DFT results

Formula & Symmetry & Case & Method & Result & experimental value \\
\hline
RbNd$_{2}$CuS$_{4}$ (rubidium neodymium copper sulfide) & Cmcm & 600 K & r2SCAN meta-GGA & single-grain lattice thermal conductivity κ$_{l}$ (a axis, 100 nm grain) 1.3 W/m·K; b-axis lattice thermal conductivity of a single 100 nm grain 0.71 W/m·K; c-axis lattice thermal conductivity of a single 100 nm grain 0.83 W/m·K & - \\
PtIn6Ge2O9 & Fm-3m & electrons & HSE06 with spin–orbit coupling & max. power factor/τ (T = 300 K) 9.0 ×10¹⁰ W/(m K² s); max. power factor/τ (T = 600 K) 25 ×10¹⁰ W/(m K² s); max. power factor/τ (T = 900 K) 43 ×10¹⁰ W/(m K² s) & - \\
AlF3 & Im-3 & electrons & HSE06 with spin–orbit coupling & max. power factor/τ (T = 300 K) 3.1 ×10¹⁰ W/(m K² s); max. power factor/τ (T = 600 K) 8.7 ×10¹⁰ W/(m K² s); max. power factor/τ (T = 900 K) 16 ×10¹⁰ W/(m K² s) & - \\
NaCa$_{2}$IO$_{6}$ & P2$_{1}$/c & 300 K & r2SCAN meta-GGA & single-grain lattice thermal conductivity κ$_{l}$ (a axis, 100 nm grain) 2.2 W/m·K; b-axis lattice thermal conductivity of a single 100 nm grain 2.2 W/m·K; c-axis lattice thermal conductivity of a single 100 nm grain 1.9 W/m·K & - \\
Ag6AlF12 & R-3 & - & r2SCAN meta-GGA & distance between the nearest aluminum and fluorine atoms 1.82 angstrom; distance between the nearest silver and fluorine atoms 2.17 angstrom & - \\
K$_{3}$TcO$_{2}$(CN)$_{4}$ & P-1 & - & r2SCAN meta-GGA & static k value 5.2 & - \\
diindium triselenide & Cc & - & r2SCAN+rVV10 and r2SCAN & wavenumber ν̃ of the most intense IR line 181 1/cm; integrated intensity of the strongest infrared absorption band 176 km/mol; IR intensity summed over all modes 858 km/mol; maximum polar-mode LO frequency ω$_{LO}$ 249 1/cm & - \\
shannonite (dilead oxycarbonate) & - & CB electrons & HSE06 with spin–orbit coupling & S (600 K, doping 1e+18 cm⁻³) -694 uV/K; S (600 K, doping 1e+19 cm⁻³) -496 uV/K; S (600 K, doping 1e+20 cm⁻³) -301 uV/K; S (600 K, doping 1e+21 cm⁻³) -122 uV/K & - \\
Zn5Se4S & P3m1 & - & r2SCAN meta-GGA & k²_max (thickness-shear mode) 0.2 %; maximum clamped-film piezoelectric constant e$_{31}$,f 0.09 C/m2; max. energy harvesting FoM 0.09 GPa & - \\
Zn4B6O12Te & I-43m & - & r2SCAN meta-GGA & maximum phonon frequency 1135 1/cm; highest zone-centre LO frequency 1118 1/cm; mean vibrational frequency 556 1/cm; Debye temperature Θ$_{D}$ based on the mean phonon frequency ⟨ω⟩ 1067 K; max. phononic bandgap width 14 1/cm; ZPE 103.4 meV/atom & - \\
LiSiON & Pca21 & at 600 K & r2SCAN meta-GGA & median group velocity of heat-carrying phonons along the direction of lowest thermal conductivity 3.1 km s⁻¹; median phonon lifetime (heat-carrying modes, minimum-κ direction) 5.7 ps & - \\
uranyl metaborate & C2/c & - & r2SCAN+rVV10 & V/N 12.4 Å³ per atom & volume = 12.85 Å³/atom (diffraction) \\
indium metaphosphate & Cc & - & r2SCAN meta-GGA & P$_{sp}$ 2.1 μC cm⁻²; upper bound on the polarization switching barrier 8.7 meV/atom; polar well depth ΔE per atom (upper bound) 8.7 meV/atom; intrinsic coercive field E$_{c}$ (upper bound) 77.7 MV/cm; E$_{nonpolar}$ − E$_{polar}$ 8.7 meV/atom & - \\
lithium cadmium borate & P-6 & - & r2SCAN meta-GGA & F$_{vib}$ including zero-point energy at 50 K 89 meV/atom; F$_{vib}$ including zero-point energy at 100 K 87 meV/atom; F$_{vib}$ including zero-point energy at 200 K 79 meV/atom; F$_{vib}$ including zero-point energy at 298 K 64 meV/atom; F$_{vib}$ including zero-point energy at 600 K -13 meV/atom; F$_{vib}$ including zero-point energy at 1000 K -167 meV/atom & - \\
SrCuSn2 & Cmcm & - & r2SCAN meta-GGA & r.m.s. amplitude of vibration of strontium parallel to the a axis at 298 K 0.104 angstrom; b-axis RMS displacement of Sr at 298 K 0.111 angstrom; u$_{rms}$ of Sr along c at 298 K 0.107 angstrom; r.m.s. amplitude of vibration of copper parallel to the a axis at 298 K 0.124 angstrom; b-axis RMS displacement of Cu at 298 K 0.097 angstrom; u$_{rms}$ of Cu along c at 298 K 0.113 angstrom & - \\
LiNd$_{2}$HO$_{3}$ & Immm & - & r2SCAN meta-GGA & r.m.s. amplitude of vibration of oxygen parallel to the a axis at 298 K 0.085 angstrom; b-axis RMS displacement of O at 298 K 0.078 angstrom; u$_{rms}$ of O along c at 298 K 0.073 angstrom; r.m.s. amplitude of vibration of hydrogen parallel to the a axis at 298 K 0.115 angstrom; b-axis RMS displacement of H at 298 K 0.138 angstrom; u$_{rms}$ of H along c at 298 K 0.170 angstrom & - \\